PET-MAD-S 1.6 (machine-learned potential) predicts that NbAsP [P2/m, no. 10] (1/1 superlattice) has a Hill-averaged shear modulus G_H of 77.09 GPa, an isotropic Young's modulus in the Voigt–Reuss–Hill (VRH) scheme of 189.6 GPa, a ν (Hill average) of 0.230, a polycrystalline longitudinal sound velocity of 5.872 km/s, a transverse acoustic velocity v_T in polycrystalline form of 3.477 km/s and a Debye temperature derived from elastic moduli of 443.7 K. DFT (r2SCAN) gives wurtzite mercury telluride [P63mc, no. 186] a Hill-averaged shear modulus G_H of 13.32 GPa, an isotropic Young's modulus in the Voigt–Reuss–Hill (VRH) scheme of 35.94 GPa, an elastic modulus C11 of 58.37 GPa, an elastic modulus C12 of 33.72 GPa, an elastic modulus C13 of 25.29 GPa and an elastic modulus C33 of 70.92 GPa. In experiments on HgTe (F-43m), the shear modulus is 14.7 GPa and the Young's modulus is 39.4 GPa (290 K, Hill average from single-crystal stiffnesses). PET-OMat-S (machine-learned potential) gives ScTiGe [P4/nmm, no. 129] a Hill-averaged shear modulus G_H of 53.32 GPa, an isotropic Young's modulus in the Voigt–Reuss–Hill (VRH) scheme of 134.5 GPa, an elastic modulus C11 of 145.7 GPa, an elastic modulus C12 of 81.90 GPa, an elastic modulus C13 of 47.84 GPa and an elastic modulus C33 of 201.1 GPa. PET-MAD-S 1.6 (machine-learned potential) gives HfSnPb [Amm2, no. 38] (1/1 superlattice) a Hill-averaged shear modulus G_H of 24.88 GPa, an isotropic Young's modulus in the Voigt–Reuss–Hill (VRH) scheme of 67.52 GPa, a frequency of the highest optical mode at Γ in the computed cell of 147.0 cm^-1, a ν (Hill average) of 0.357, a polycrystalline longitudinal sound velocity of 3.093 km/s and a transverse acoustic velocity v_T in polycrystalline form of 1.458 km/s. PET-OMat-S (machine-learned potential) predicts that TiSnS4 [P2221, no. 17] (2/2 superlattice) has a Hill-averaged shear modulus G_H of 7.10 GPa, an isotropic Young's modulus in the Voigt–Reuss–Hill (VRH) scheme of 17.31 GPa, a ν (Hill average) of 0.220, a polycrystalline longitudinal sound velocity of 2.639 km/s, a transverse acoustic velocity v_T in polycrystalline form of 1.582 km/s and a Debye temperature derived from elastic moduli of 170.0 K.